- CsRbLi4BiSb [Pmm2], at 8 GPa: HSE06 hybrid DFT cell volume per atom 24 Å³/atom
- Ga<sub>3</sub>AlPN<sub>3</sub> [Pm, No. 6]: SG4 cell volume per atom 13 Å³/atom
- NbF<sub>4</sub> [I4/mmm, No. 139], uniaxially strained by -1% along [100]: r²SCAN+rVV10 cell volume per atom 13 Å³/atom
- Sn [I4/mmm, No. 139]: GFN1-xTB (tight binding) cell volume per atom 36 Å³/atom [experiment: Sn (I41/amd): volume = 27.05 Å³/atom (diffraction)]
- BaSrPtO<sub>3</sub> [C2/m, No. 12]: r²SCAN+rVV10 cell volume per atom 16 Å³/atom
- ordered LiCuSe<sub>0.5</sub>Te<sub>0.5</sub> [P-6m2, No. 187]: r2SCAN meta-GGA cell volume per atom 19 Å³/atom
- Ni<sub>2</sub>CuIn [P4/mmm, No. 123]: SCAN cell volume per atom 13 Å³/atom
- ordered ZnS<sub>0.5</sub>Se<sub>0.5</sub> [P3m1, No. 156], uniaxially strained by +1.5% along [0001]: DFT (PBEsol) cell volume per atom 21 Å³/atom
- CoSnCl5F [P1]: DFT (PBEsol) cell volume per atom 21 Å³/atom
- CsBiIn<sub>2</sub>Br<sub>6</sub> [R3, No. 146]: WC cell volume per atom 40 Å³/atom
- ordered Hf<sub>0.5</sub>Ti<sub>0.5</sub>SSe [P2/m, No. 10]: HSE06+D3(BJ) cell volume per atom 21 Å³/atom
- CaNiAlSi2 [I-4m2]: r2SCAN meta-GGA cell volume per atom 16 Å³/atom
- L12 TiPt3 [Pm-3m]: r²SCAN+SOC cell volume per atom 15 Å³/atom [experiment: volume = 14.80 Å³/atom (diffraction)]
- Sr<sub>3</sub>InO [Pm-3m, No. 221]: PET-OMAD-S (machine-learned potential) cell volume per atom 27 Å³/atom
- BiSbSe<sub>2</sub>Te [P2<sub>1</sub>/m, No. 11], 3 GPa: PBEsol+D3(BJ) cell volume per atom 26 Å³/atom
- HfSnSe<sub>4</sub> [P-3m1, No. 164], 1/1 SL: r²SCAN+D3(BJ) cell volume per atom 26 Å³/atom
- Sr<sub>3</sub>Ca<sub>3</sub>GeO<sub>8</sub> [C2/m, No. 12], +1.5% (001) biaxial strain: r²SCAN+D3(BJ) cell volume per atom 16 Å³/atom
- orthorhombic tridymite (SiO<sub>2</sub>) [C222<sub>1</sub>, No. 20], uniaxially strained by -3% along [001]: HSE06 hybrid DFT cell volume per atom 15 Å³/atom [experiment: unstrained SiO2 (C2221): volume = 15.08 Å³/atom (diffraction)]
- BaCu4As2 [Cmmm], at 10 GPa: r2SCAN meta-GGA cell volume per atom 16 Å³/atom [experiment: BaCu4As2 (R-3m) at ambient pressure: volume = 18.09 Å³/atom (diffraction)]
- ordered InAs<sub>0.2</sub>Sb<sub>0.8</sub> [I-4, No. 82]: HSE06 hybrid DFT cell volume per atom 34 Å³/atom
- ordered Hg<sub>0.25</sub>Mg<sub>0.75</sub>S [R3m, No. 160]: r²SCAN+SOC cell volume per atom 23 Å³/atom
- CsRbAuAs [Ama2]: r2SCAN meta-GGA cell volume per atom 35 Å³/atom
- Cs<sub>2</sub>HfCl<sub>4</sub>Br<sub>2</sub> [C2/m, No. 12]: optB88-vdW cell volume per atom 32 Å³/atom
- Al<sub>2</sub>B<sub>3</sub>N<sub>5</sub> [R3m, No. 160], 20 GPa: PET-OMat-S (machine-learned potential) cell volume per atom 7 Å³/atom
- Ti<sub>4</sub>AlGeN<sub>2</sub> [P-6m2, No. 187]: r2SCAN meta-GGA cell volume per atom 13 Å³/atom
- CuAg<sub>2</sub>SnSe<sub>4</sub> [I-4, No. 82]: DFT (PBEsol) cell volume per atom 25 Å³/atom
- MnS<sub>2</sub> [R-3m, No. 166]: r²SCAN+rVV10 cell volume per atom 20 Å³/atom [experiment: MnS2 (Pa-3): volume = 18.76 Å³/atom (diffraction)]
- Rh<sub>2</sub>AgIn [P4/mmm, No. 123]: HSE06 hybrid DFT cell volume per atom 16 Å³/atom
- ScCu<sub>4</sub>In [F-43m, No. 216], uniaxially strained by +1.6% along [001]: r2SCAN meta-GGA cell volume per atom 14 Å³/atom
- ZnTeO<sub>4</sub> [P2/c, No. 13]: r2SCAN meta-GGA cell volume per atom 11 Å³/atom
- LaInS<sub>2</sub> [R-3m, No. 166]: DFT-LDA cell volume per atom 27 Å³/atom
- ordered GaP<sub>0.8</sub>Sb<sub>0.2</sub> [Cm, No. 8]: DFT (PBEsol) cell volume per atom 22 Å³/atom